t-Se: calculated and measured properties

Electronic dielectric constant. Calculations give 5.64 with r2SCAN0, 8.18 with r2SCAN meta-GGA, 5.34 with HSE06 hybrid DFT, 23.4 with GGA-PBEsol, 5.27 with PBE0, 9.76 with r2SCAN, on the r2SCAN+D4 structure, 10.3 with HSE06+D3, 21.3 with PBE+D3, 10.7 with r2SCAN, on the r2SCAN+rVV10 structure, 10.8 with r2SCAN+rVV10, 6.8 with r2SCANh, 9.51 with GGA-PBE, 8.71 with HSEsol and 27.1 with revPBE+D3. Experiment gives 8 (in the basal plane, 298 K, crystalline), 12 (trigonal, along c, far-infrared reflectivity), 13.3 (along c, 298 K, crystalline) and 11.6 (gray (trigonal), along c, high frequency).

C13. Calculations give 23.83 GPa with rev-vdW-DF2, 9.24 GPa with GGA-PBE, 26.81 GPa with PBE+D3(BJ), 30.34 GPa with revPBE+D3(BJ), 22.1 GPa with PET-OMat-S+D3(BJ) (machine-learned potential), 13.8 GPa with r2SCAN meta-GGA, 40.39 GPa with PBEsol+D3(BJ), 21.51 GPa with r2SCAN+rVV10, 18.6 GPa with PBE+D3, 34.95 GPa with DFT-LDA, 18.64 GPa with AM05, 28.83 GPa with GGA-PBEsol, 6.06 GPa with PET-MAD-S 1.6 (machine-learned potential) and 18.75 GPa with MACE-MPA-0+D3(BJ) (machine-learned potential). In the lab it is 20.2 GPa (single crystal) and 26.2 GPa (hexagonal, single crystal, 300 K).

Direct gap. Calculations give 1.17 eV with GGA-PBE, 0.91 eV with mBJ, 1.81 eV with GW (G0W0 from LDA), 0.56 eV with optB88-vdW, 1.28 eV with r2SCAN meta-GGA, 0.53 eV with optB86b-vdW, 0.62 eV with rVV10, 0.45 eV with WC, 0.37 eV with revPBE+D3(BJ), 3.36 eV with r2SCAN0, 0.95 eV with LAK, 1.15 eV with HSE06 hybrid DFT, 0.45 eV with GGA-PBEsol and 1.70 eV with HSE06+D3. In the lab it is 1.95 eV (smallest direct gap, at an unstated temperature).